[DFT-LDA] hexagonal boron nitride (BN) [P-6m2]: cell volume per atom = 9 A^3/atom; vs experiment: BN (F-43m): volume = 5.91 Å³/atom (diffraction)
[DFT-LDA] tetragonal ScTiLa2O6 [P4/mmm]: E_f = -3.7 eV per atom